crystal & symmetry & case & method & volume [Å³/atom] & experimental value \\
\hline
Cu3Mg3P4 & P-43m & - & GGA-PBEsol & 17.5 & - \\
Pb2SeSO6 & Pm, no. 6 & ε_biax = -2% in the (010) plane & GGA-PBEsol & 14.6 & - \\
Cd3Se3O10 & P21, no. 4 & ε_biax = -4.5% in the (010) plane & PET-MAD-S 1.6 (machine-learned potential) & 13.5 & unstrained Cd3Se3O10 (P21): volume = 14.24 Å³/atom (293 K, diffraction) \\
R-phase BiFeO3 & - & ε_biax = +0.75% in the (0001) plane & r²SCAN & 12.5 & unstrained BiFeO3 (R3c): volume = 12.47 Å³/atom (295 K, diffraction) \\